HfTiSe4 (space group P-4m2) by PW91 (remark: doubtful: the gap is so narrow that the bands may be crossed or inverted) => theoretical minimum direct energy gap 0.094 eV
LiHgPO4 (space group Pnma) by revPBE => theoretical minimum direct energy gap 1.857 eV
Li₄H₃O₃I (space group P2₁/m, #11), on the lattice of Li4H3O3Br by PBE+D3(BJ) => theoretical minimum direct energy gap 4.638 eV
HgBaSe₂ (space group R3̄m, #166) by HSE06@PBE => theoretical minimum direct energy gap 3.326 eV; vs experimental value: HgBaSe2 (Pmc21): band gap 1.56 eV (optical diffuse reflectance spectroscopy)
Zn₂PBr (space group R3m, #160) by r2SCAN+D4 => theoretical minimum direct energy gap 0.301 eV
GeSi3O8 (space group P3) by PBE0@PBE => theoretical minimum direct energy gap 7.465 eV
Ga₃In₂N₅ (space group R3̄m, #166) by r2SCAN => theoretical minimum direct energy gap 1.364 eV; vs experimental value: Ga3In2N5 (alloy, P63mc): band gap 2.05 eV (film, optical transmission)
Ti₂PbBaO₆ (space group P4/mmm, #123), on the lattice of BaPbSn2O6 by HSE03 => theoretical minimum direct energy gap 2.834 eV
defect chalcopyrite Al₂CdTe₄, -1% uniaxial strain along [100] by PBE0@PBE => theoretical minimum direct energy gap 2.973 eV
C (space group Fd-3m), -2% biaxial strain in the (001) plane by PBE => theoretical minimum direct energy gap 5.450 eV; vs experimental value: unstrained C (diamond, Fd-3m): smallest direct gap 7.0 eV (approximate, optical spectrum threshold)
A-type Lu2O3 (space group P-3m1) by r2SCAN => theoretical minimum direct energy gap 4.751 eV; vs experimental value: Lu2O3 (cubic, Ia-3): band gap 5.8 eV
MoSnHfS₆, sheet by HSE06 (remark: doubtful: the step to a band edge, which was taken from another method's bands, may not hold here) => theoretical minimum direct energy gap 0.585 eV
Ge₂OF₂ (space group C2/m, #12), -1.5% biaxial strain in the (001) plane, other dimensions held by rev-vdW-DF2 => theoretical minimum direct energy gap 3.359 eV
PbGeSeTe (space group R3m, #160) by PBE => theoretical minimum direct energy gap 0.435 eV
spinel CdAl2S4 (space group Fd-3m) by LDA => theoretical minimum direct energy gap 2.466 eV; vs experimental value: CdAl2S4 (I-4): band gap 3.82 eV (single crystal, 295 K, transmittance and reflectance)
InGaN₂ (space group P3m1, #156) by LDA (remark: doubtful: the gap is so narrow that the bands may be crossed or inverted) => theoretical minimum direct energy gap 0.117 eV; vs experimental value: In0.5Ga0.5N (alloy, wurtzite, P63mc): band gap 1.75 eV (film, 295 K, optical absorption)